r2SCAN+rVV10 run on gray tin (elemental tin) finished: volume = 34.8 Å3/atom [experimental value: volume = 34.19 Å³/atom (diffraction)]
DFT-r2SCAN run on hexagonal CoRe₃ (P6₃/mmc) finished: modulus of rigidity = 178 GPa, tensile modulus = 457 GPa
DFT-HSE06 run on rhombohedral AlZnSbTe (R3m) finished: electronic contribution to the dielectric constant = 8.68, min ω_opt(Γ) = 48 cm-1, highest zone-centre vibrational frequency including the LO shift = 337 cm-1
r2SCAN+U run on monoclinic NbCuO₃ (C2/m), (1 1 0) face finished: E_vac − E_VBM = 6.85 eV